## SrC2 (strontium acetylide) (P2, #3)
r2SCAN results
E_f: -0.09 eV/atom
expt.: SrC2 (I4/mmm): formation enthalpy -75 kJ/mol (298 K)

## CeFeAl3Si (P21/m, #11)
r2SCAN results
maximum on-site magnetic moment: 1.67 μ_B
magnetisation μ0M: 0.00 T
magnitude of the spin polarisation P at the Fermi energy: 0.00 %
E(lowest non-FM order) − E(FM): -45 meV per magnetic atom

## double perovskite Ca2ScNbO6
G0W0 with the Bethe-Salpeter equation (from r2SCAN) results
calculated optical band gap (G0W0-BSE): 4.74 eV
lowest G₀W₀-BSE excitation energy at Q = 0: 4.74 eV
calculated binding energy of the exciton associated with the optical gap: 0.69 eV

## CaBi2O6 (P42/mnm)
r2SCAN results
bulk elastic modulus: 123 GPa

## NbMnFeAl (F-43m, #216)
r2SCAN results
ρ_calc: 6.60 g/cm^3
energy relative to competing phases: 41 meV/atom
atomization energy per atom: 4.68 eV/atom
density of states at the Fermi level: 0.28 per eV per atom

## MgV6S12 (P21/m), double counting: fixed, bands: r2scan, kelvin: 600
r2SCAN+DMFT at 600 K with a fixed double counting, paramagnetic results
DMFT bandgap Eg in the PM phase: 0.0 eV
maximum persistent local moment μ_loc (one Cartesian component, paramagnetic DMFT): 0.91 μ_B
largest DMFT instantaneous local moment m_inst along the spin quantisation axis: 1.96 μ_B

## TiTcO4 (P21212, #18)
r2SCAN+U results
calculated Eg (direct): 1.26 eV

## HfV3Al12 (P42/mnm, #136)
r2SCAN results
maximum on-site magnetic moment: 0.40 μ_B
magnetisation μ0M: 0.05 T
magnitude of the spin polarisation P at the Fermi energy: 25 %
E(lowest non-FM order) − E(FM): 5 meV per magnetic atom

## CuFeSc2O5 (P-6m2, #187)
HSE06 results
maximum on-site magnetic moment: 3.83 μ_B
magnetisation μ0M: 0.00 T
E(lowest non-FM order) − E(FM): -224 meV per magnetic atom

## RuIr2O7 (C2/c)
r2SCAN+rVV10 results
magnetic moment per atom: 0.00 Bohr magnetons per atom

## MnMoF5 (P1, #1)
r2SCAN+U results
ρ_calc: 3.98 g/cm^3

## Li16FeTi6NbSi8O39(O2) (Pm, #6)
r2SCAN results
E_f: -2.80 eV/atom

## YbSiBr6 (P-1, #2)
r2SCAN+rVV10 results
E_f: -1.38 eV/atom

## Mn2Co3Ir (P3m1, #156)
r2SCAN results
bulk elastic modulus: 176 GPa

## Co12Ni10PtB6 (Fm-3m, #225)
r2SCAN results
E_f: -0.10 eV/atom

## V2O3 (P21/c)
r2SCAN+U results
calculated electronic band gap: 0.91 eV
expt.: V2O3 (monoclinic, antiferromagnetic insulator, C2/c): band gap 0.75 eV (single crystal, optical conductivity)

## Y2Co2Se5 (Cm, #8)
r2SCAN+rVV10 results
calculated Eg (direct): 1.03 eV

## Au2CmBr5 (Fddd, #70)
r2SCAN+rVV10 results
ρ_calc: 7.01 g/cm^3
energy relative to competing phases: 39 meV/atom
atomization energy per atom: 3.44 eV/atom

## MgCuSn (F-43m)
r2SCAN results
ρ_calc: 5.82 g/cm^3
energy relative to competing phases: -33 meV/atom
atomization energy per atom: 3.14 eV/atom
density of states at the Fermi level: 0.33 per eV per atom

## Ni3VO5 (P2/m, #10)
r2SCAN+U results
E_f: -1.62 eV/atom

## NaAgFe2S4 (Pc, #7)
HSE06 results
calculated Eg (direct): 2.20 eV
ρ_calc: 3.42 g/cm^3
energy relative to competing phases: 6 meV/atom

## Y2MgPdO5 (P21, #4)
r2SCAN results
calculated Eg (direct): 2.11 eV

## ScPd2Ga (Fm-3m, #225)
r2SCAN results
magnetic moment per atom: 0.00 Bohr magnetons per atom

## SrRuO3 (monostrontium ruthenate) (P63/mmc, #194)
r2SCAN results
magnetic moment per atom: 0.00 Bohr magnetons per atom
expt.: SrRuO3 (perovskite): saturation moment per atom 0.32 μB (approximate, ground state)

## CaBi(PO4)Cl2 (P21, #4)
r2SCAN+rVV10 results
V/N: 17.6 Å³ per atom

## Ag3VO4 (silver orthovanadate) (I-43d, #220), without spin polarization
r2SCAN results
V/N: 18.4 Å³ per atom
expt.: Ag3VO4 (C2/c): volume 14.58 Å³/atom (100 K, diffraction)

## GeTa2O7 (C2/c, #15)
r2SCAN+rVV10 results
magnetic moment per atom: 0.00 Bohr magnetons per atom

## BeF2 (beryllium difluoride) (I-42d, #122)
HSE06 results
calculated electronic band gap: 10.72 eV

## Mg5VO6 (R-3m, #166)
r2SCAN results
E_f: -2.81 eV/atom

## HoOBr (holmium oxide bromide) (Pmmn, #59)
r2SCAN+rVV10 results
bulk elastic modulus: 34 GPa

## Cs3FeI3Br2F (Pc, #7)
r2SCAN+U results
V/N: 41.0 Å³ per atom

## Hf3Te5 (C2/m, #12)
r2SCAN+rVV10 results
ρ_calc: 8.43 g/cm^3
energy relative to competing phases: 22 meV/atom
atomization energy per atom: 4.99 eV/atom
density of states at the Fermi level: 0.46 per eV per atom